Calculated properties

Experimentally, AlN (P63mc) has a = 3.111 Å (wurtzite) and a density of 3.2 g/cm³ (wurtzite, technical-grade ceramic, approximate guide value). According to r²SCAN, wurtzite aluminium nitride in P6$_{3}$mc has a lattice constant a of 3.107 Å, a lattice constant c of 4.979 Å, a density of 3.271 g/cm³, a mean distance to the nearest neighbour of 1.888 Å and a mean distance from Al to its 4 nearest neighbours of 1.891 Å.
When unstrained ZrC (Fm-3m) is measured, the zone-centre TO phonon is 13 THz (zone-centre optical mode, TO and LO not distinguished). According to rev-vdW-DF2, rock-salt zirconium monocarbide (+2% axial strain in the [111] direction) (remark: without LO-TO splitting) has a top optical phonon of 431 cm⁻¹.
According to PET-OMAD-S (machine-learned potential), cubic zinc telluride (shear strain of +1.5% between the [110] and [001] directions) has an energy relative to the unstrained cell of 0.597 meV/atom and a shear stress of 0.466 GPa.
According to HLE17, Pb4GeSn3 in Amm2 has a calculated band gap of 0.0 eV.
At the TPSS level, orthorhombic Ir$_{3}$WO$_{8}$ in Immm (remark: doubtful: it includes the strain energy of another functional's geometry) shows an energy of mixing from IrO2 and WO2 in the P42/mnm structure of -19.41 meV/atom.
According to r²SCAN, cubic copper in Im$\bar{3}$m has a density of states within about 0.2 eV of the Fermi level of 0.295 states/eV per atom and a mean Fermi velocity of 11.37 10⁵ m/s.
At the Stillinger-Weber (force field) level, monoclinic HgZn$_{3}$Te$_{4}$ in Cm shows a bulk modulus of 53 GPa.
At the r²SCAN level, tetragonal HfRuCuSi$_{2}$ in I$\bar{4}$m2 (+1.5% (001) biaxial strain) shows a lattice constant a of 3.801 Å, a lattice constant c of 10.19 Å, a density of 9.005 g/cm³, a mean distance to the nearest neighbour of 2.445 Å, a shortest distance from Hf to its first shell of neighbours of 2.921 Å and a longest distance from Hf to its first shell of neighbours of 3.179 Å.
According to GGA-PBEsol, orthorhombic ZnSbTe in Pmn2$_{1}$ (remark: without LO-TO splitting) has a top optical phonon of 167 cm⁻¹.
At the r²SCAN level, tetragonal Cu$_{2}$GaAlTe$_{4}$ in I$\bar{4}$ shows a density of 5.569 g/cm³, a mean distance to the nearest neighbour of 2.593 Å, a lattice constant a of 6.038 Å, a lattice constant c of 12.01 Å and a mean distance from the Te site to its 4 nearest neighbours of 2.610 Å.
Experimentally, unstrained CuBiOTe (P4/nmm) has a band gap of 0.4 eV (approximate value). According to HSEsol+SOC, tetragonal CuBiOTe in P4/nmm (-0.75% axial strain in the [100] direction) has a calculated band gap of 0.3 eV.
At the r2SCANh level, tetragonal Ag$_{2}$InGaSe$_{4}$ in I$\bar{4}$2m shows a volume of 26 Å³ per atom.